Sn3Ge3Se2Te4 [P1], Al substituting for Ge (site 3 of 3), 1 in 6
functional: r²SCAN+rVV10
calculated highest occupied to lowest unoccupied eigenvalue gap: 0.000 eV

Rh$_2$Cu$_2$Zn$_3$ [No. 166], Ru atom occupying a Rh lattice site, Ru doping level: 25%
functional: LDA (VWN)
electronic density of states near the Fermi level (within about 0.4 eV): 0.618 states/eV per atom

ScTi$_2$Zn$_6$(10$\bar{1}$0) slab [No. 191], slab thickness = 19.1 Å
functional: r²SCAN+rVV10
work function Φ: 4.70 eV

NbIr [P4/mmm], Sc substituting for Ir, 1 in 16
functional: r²SCAN+rVV10+SOC
electronic density of states near the Fermi level (within about 0.4 eV): 0.725 states/eV per atom

U$_2$PN$_2$(10$\bar{1}$1) slab [No. 164], slab thickness = 8.7 Å
functional: GGA-PBEsol
remark: doubtful: the average over energy may be far from the value at the Fermi level itself, and can even change the other way
electronic density of states near the Fermi level (within about 0.2 eV): 1.662 states/eV per atom

CoPSe [P21/c]
functional: PET-OMat-S (machine-learned potential)
atomic volume: 15.1 A^3/atom

alpha-As$_2$Te$_3$, Ga atom occupying an As lattice site (6-fold site), 1 in every 12 substituted
functional: evGW0@r²SCAN
calculated largest eigenvalue gap in the neighborhood of the Fermi level: 0.490 eV
calculated highest occupied to lowest unoccupied eigenvalue gap: 0.490 eV
experiment: undoped As2Te3 (alpha, monoclinic, C2/m): band gap = 0.46 eV

PtPd2Te3Se3 [R3], sheet, 4 layers
functional: r²SCAN+D3(BJ)
average distance from each atom to its closest neighbor: 2.595 Å
geometric thickness (center to center of the outermost atoms): 17.84 Å
mean layer spacing: 5.050 Å

MgTiF$_6$ [No. 148], Sb atom occupying a Ti lattice site, 1 in every 4 substituted
functional: GGA-PBEsol
total spin moment per cell: 1 μ_B
largest atomic spin magnetic moment: 0.229 μ_B

ScPt$_3$Ga$_3$(10$\bar{1}$1) slab [No. 148], slab thickness = 11.0 Å
functional: optPBE-vdW
work function Φ: 4.59 eV

MnSe2O5 [C2/c], (001) surface, 10.2 Å film
functional: LDA
remark: doubtful: it includes the strain energy of another functional's geometry
surface energy γ: 0.36 J/m^2

Zr$_6$Ga$_2$P [No. 189]
functional: GGA-PBEsol
c$_{33}$: 196.2 GPa
c$_{44}$: 68.83 GPa
frequency of the highest optical mode at Γ in the computed cell: 377.3 1/cm
Hill-averaged Poisson ratio: 0.281
polycrystalline longitudinal sound velocity: 5.596 km s⁻¹
aggregate shear-wave velocity V$_S$: 3.088 km s⁻¹

Ba$_2$MgBiO$_6$ [No. 225], Ca atom occupying a Mg lattice site, 1 in every 4 substituted
functional: r²SCAN
electronic density of states near the Fermi level (within about 0.4 eV): 0.735 states/eV per atom

Fe$_2$Ir$_9$Rh [No. 123], neutral Rh vacancy, 48-atom simulation cell, with respect to the elemental phases
functional: r²SCAN
remark: doubtful: the cell may not be fully relaxed
formation energy: 1.68 eV

AlN [F-43m]
functional: PET-OMat-S (machine-learned potential)
bulk modulus: 190 GPa
experiment: AlN (wurtzite, P63mc): bulk modulus = 202 GPa

Ni$_4$AuAgIn$_6$ [No. 10], neutral Au-on-In antisite defect (next to 1 Ag, 1 Au, 3 In and 4 Ni), 36-atom simulation cell, with respect to the elemental phases
functional: PET-OMat-S (machine-learned potential)
formation energy: 0.21 eV

VPt$_3$ [No. 221], Cr atom occupying a vanadium lattice site, 1 in every 8 substituted
functional: GGA-PBEsol
electronic density of states near the Fermi level (within about 0.4 eV): 1.005 states/eV per atom
electron spin polarization in an energy window around E$_F$: 61.97 %
total spin moment per cell: 11.23 μ_B
largest atomic spin magnetic moment: 3.131 μ_B

Li$_2$PtBr$_6$ [No. 162]
functional: HSE12s
m$_e$*: 1.76 m₀

Cd$_2$SnO$_4$ [No. 55], Si atom occupying a Cd lattice site, 1 in every 8 substituted
functional: HSE
remark: doubtful
total spin moment per cell: 0.333 μ_B
largest atomic spin magnetic moment: 0.215 μ_B

In$_4$Al$_3$As$_7$ [No. 44]
functional: HSE
calculated largest eigenvalue gap in the neighborhood of the Fermi level: 1.059 eV
calculated highest occupied to lowest unoccupied eigenvalue gap: 1.059 eV

Cs5CuBi2 [R-3m]
functional: HSE
lattice parameter a: 6.597 Å
c-axis lattice parameter: 30.40 Å
D$_{calc}$: 4.983 g/cc
average distance from each atom to its closest neighbor: 3.442 Å
closest atom–atom distance: 2.596 Å

BaMgO2 [P4/nmm], S substituting for O (6-fold site), 1 in 16
functional: vdW-DF2
calculated largest eigenvalue gap in the neighborhood of the Fermi level: 2.751 eV
calculated highest occupied to lowest unoccupied eigenvalue gap: 2.751 eV

Au4In [C2/m], neutral Au-on-In antisite, 30-atom cell, Au-rich
functional: GGA-PBEsol
formation energy: 0.11 eV

HfS$_3$ [No. 11], I atom occupying a S lattice site (site 3 of 3), 1 in every 24 substituted
functional: r²SCAN+D3(BJ)
lattice parameter a: 5.134 Å
b-axis length: 3.605 Å
c-axis lattice parameter: 9.002 Å
avg. dopant–NN distance (4 neighbors): 2.893 Å
atomic volume change ΔΩ/Ω$_0$: 1.290 %